Crystal & Symmetry & System & experimental value & Theory & Result \\
\hline
tetragonal Sr$_2$TiVO$_6$ & P4/mmm & - & - & LDA & net moment 0.05 μB/atom \\
orthorhombic In$_2$GaN$_2$As & Imm2 & - & - & PET-OMAD-S+D3(BJ) (machine-learned potential) & energy of formation -0.12 eV/atom \\
Pt3CoSi4 & P21/m & - & - & PBE & density of states within about 0.4 eV of the Fermi level 0.250 states/eV per atom \\
rhombohedral Sn$_2$Si$_3$C$_4$Ge & R3m & at 3 GPa & - & rev-vdW-DF2 & theoretical band gap 0.00 eV \\
B4 MgO & - & - & MgO (Fm-3m): volume = 9.33 Å³/atom (298 K, diffraction) & PBEsol & volume 11.8 Å³/atom \\
NaMnO2 & P-1 & -1.2% biaxial strain in the (001) plane & unstrained NaMnO2 (P-1): ordered moment = 2.92 μB (for Mn, neutron powder diffraction) & PBEsol & largest spin moment on one atom 3.021 μB; energy relative to the unstrained cell 2.486 meV/atom; mean in-plane stress, positive in tension -3.010 GPa \\
orthorhombic ordered Ge$_{0.0625}$Si$_{0.9375}$ & Amm2 & under biaxial strain of +1% in the (010) plane & - & revTPSS & hole mass (harmonic mean over directions) 0.223 m_e \\
cubic TaGe & F$\bar{4}$3m & - & - & rev-vdW-DF2 & density of states within about 0.2 eV of the Fermi level 0.820 states/eV per atom; mean Fermi velocity 3.777 10⁵ m/s; elastic constant C11 99.53 GPa; elastic constant C12 86.11 GPa; elastic constant C44 -12.74 GPa \\